DFT results

At the r2SCAN+D3(BJ) level, TaSnSSe3 (space group P3m1) (+1.5% shear, axes [11-20] and [1-100]) (remark: without LO-TO splitting) shows a highest phonon wavenumber at q = 0 (without LO–TO splitting) of 328 cm⁻¹.

According to HISS, Ti3Cr2Si2C7 (space group R3m) (cell parameters taken from Ti3Mo2Si2C7) has a magnetization M of 0.3 Bohr magnetons per atom.

At the HISS level, tetragonal scheelite BiVO4 (-3% isotropic strain within the (110) plane) shows a theoretical band-gap energy of 3.6 eV.

At the PET-MAD-S 1.6+D3(BJ) (machine-learned potential) level, MgHg6Te7 (space group R3m) (+1.6% uniaxial strain along [0001]) shows a strain-induced change in total energy of 1.441 meV atom⁻¹ and a stress along the uniaxial loading direction (positive for tension) of 0.809 GPa.

At the DFT-PBEsol level, Ca2SnF8 (space group C2/m) shows an εs of 8.

According to DFT-PBEsol, RbKO (space group P42/mmc) has an E_f of -1.0 eV/atom.

At the DFT (LDA) level, Tl2SBr5Cl (space group I4mm) shows a mean atomic volume of 26 Å³ per atom.

According to DFT (LDA), Sb2InGaS6 (space group R3) has an electron band mass of 1.07 m_e.

At the BEEF-vdW level, TaHfVN3 (space group P-6) shows a near-Fermi-level density of states (DOS, window half-width ≈ 0.2 eV) of 0.349 states/eV per atom.

At the PET-MAD-S 1.6 (machine-learned potential) level, Au2AgZn (space group P4/mmm) shows a lowest zone-center optical phonon frequency (negative if imaginary) of 56.08 cm⁻¹.

At the DFT-PBEsol level, Mg2HgO3 (space group R-3m) (remark: without LO-TO splitting) shows a highest phonon wavenumber at q = 0 (without LO–TO splitting) of 694 cm⁻¹.

At the DFT-PBEsol level, YNi4Ga (space group Cmmm) shows a lowest zone-center optical phonon frequency (negative if imaginary) of 110.1 cm⁻¹.

At the DFT-PBEsol level, Ag2CdZrS4 (space group I-42m) (-1% biaxial strain in the (100) plane) shows a lowest zone-center optical phonon frequency (negative if imaginary) of 28.63 cm⁻¹.

At the DFT-PBEsol level, V4RhAu3 (space group I4/mmm) shows a near-Fermi-level density of states (DOS, window half-width ≈ 0.2 eV) of 0.957 states/eV per atom, a GH of 107.3 GPa, a polycrystalline Young's modulus (Hill) of 277.0 GPa, an elastic modulus C11 of 419.7 GPa, an elastic modulus C12 of 86.77 GPa and an elastic modulus C13 of 160.8 GPa.

According to DFT-PBEsol, Nb8Tl (space group Fmmm) (cell parameters taken from Nb8Al) (remark: without LO-TO splitting) has a highest phonon wavenumber at q = 0 (without LO–TO splitting) of 241 cm⁻¹.

At the DFT-PBEsol level, TaAl (space group Cmmm) shows an incompressibility of 167 GPa.

In the lab, unstrained Al (Fm-3m) shows a volume of 16.60 Å³/atom (diffraction). According to DFT (LDA), hcp Al (uniaxial [0001] strain of -0.8%) has a mean atomic volume of 16 Å³ per atom.

At the DD-r2SCANH level, Cd3HgSe4 (space group R3m) shows a theoretical band-gap energy of 1.0 eV.

At the DFT-r2SCAN level, ZrNi2Ag3 (space group P6/mmm) shows a ρ_calc of 8.907 g/cm^3, a nearest-neighbor distance averaged over all atoms of 2.658 Å, a lattice parameter a of 5.158 Å, a c lattice constant of 4.307 Å and an average Ag-site bond length (8 nearest neighbors) of 2.598 Å.

At the HISS level, ZrCoZn (space group Cmcm) (+0.8% uniaxial strain along [001]) shows a theoretical band-gap energy of 0.0 eV.

According to PET-MAD-S 1.6 (machine-learned potential), Li7P (space group Fm-3m) has a GH of 13.52 GPa, a polycrystalline Young's modulus (Hill) of 34.80 GPa, an elastic modulus C11 of 36.60 GPa, an elastic modulus C12 of 22.58 GPa, an elastic modulus C44 of 20.93 GPa and a Poisson's ratio (Hill) of 0.287.

According to DFT-PBEsol, B7NP6 (space group I-4m2) (-3.6% uniaxial strain along [001]) (remark: without LO-TO splitting) has a highest phonon wavenumber at q = 0 (without LO–TO splitting) of 875 cm⁻¹.

According to HSE06+D3, PbCl4 (space group I-42m) (1.5 GPa) has a theoretical band-gap energy of 3.1 eV.

At the r2SCAN+rVV10 level, Sc4AsSe3 (space group Cmmm) shows an E_f of -1.8 eV/atom.